Computed values

HSE06 run on Zn4SnSiO8 (F-43m) finished: computed maximum gap around the Fermi energy = 3.005 eV, computed highest occupied to lowest unoccupied eigenvalue gap = 3.005 eV
non-SCC DFTB (tight binding) run on O2 Si1 (Pna21, No. 33) finished: atomic volume = 14 Å3/atom [observed: O2 Si1 (P3121): volume 12.62 Å³/atom (diffraction)]
PET-OMat-S (machine-learned potential) run on Ge1 Ni1 Pt1 Si1(010) surface (Pmc21, No. 26), 5.9 Å film finished: surface energy σ = 1.5 J/m²
PBE run on ZrTaC2 (zirconium tantalum carbide) (R-3m, No. 166), (11-20) facet, 9.6 Å film finished: average DOS within approximately ±0.2 eV of the Fermi level = 0.376 states/eV per atom
rev-vdW-DF2 run on Mo1 Se1 Te3 Zr1 (Pm, No. 6) finished: average bond length from Zr to its 6 closest atoms = 2.834 angstrom
MACE-MPA-0 (machine-learned potential) run on Ni2H (nickel hydride) (R-3m, No. 166) finished: atomic volume = 8 Å3/atom
MACE-MPA-0 (machine-learned potential) run on Y2ScAlN4 (yttrium scandium aluminum nitride) (Cm, No. 8) finished: atomic volume = 12 Å3/atom
LDA run on MnFe3 intermetallic (P4/mmm, No. 123), neutral interstitial H, under +1% of biaxial strain in the (001) plane, 32-atom cell (remark: doubtful) finished: average DOS within approximately ±0.4 eV of the Fermi level = 1.508 states/eV per atom
rVV10 run on SrNi2As2 (strontium nickel arsenide) (I4/mmm, No. 139), (101) facet, 11.6 Å film finished: average DOS within approximately ±0.2 eV of the Fermi level = 0.666 states/eV per atom
rev-vdW-DF2 run on S3 Sn2 Te1 (P3m1, No. 156), neutral S monovacancy (site 1 of 3), 24-atom cell finished: average DOS within approximately ±0.4 eV of the Fermi level = 0.283 states/eV per atom
PET-OMat-S (machine-learned potential) run on Sn3S2TeSe3, sheet (remark: doubtful: the cell and its end members may not have kept one structure) finished: mixing energy relative to isostructural Sn3S2Se4 and Sn3S2Te4 sheets = 8.298 meV per atom
r²SCAN run on CaCd2As2 (P-3m1), (11-20) surface, 8.7 Å film finished: computed energy gap = 0.8 eV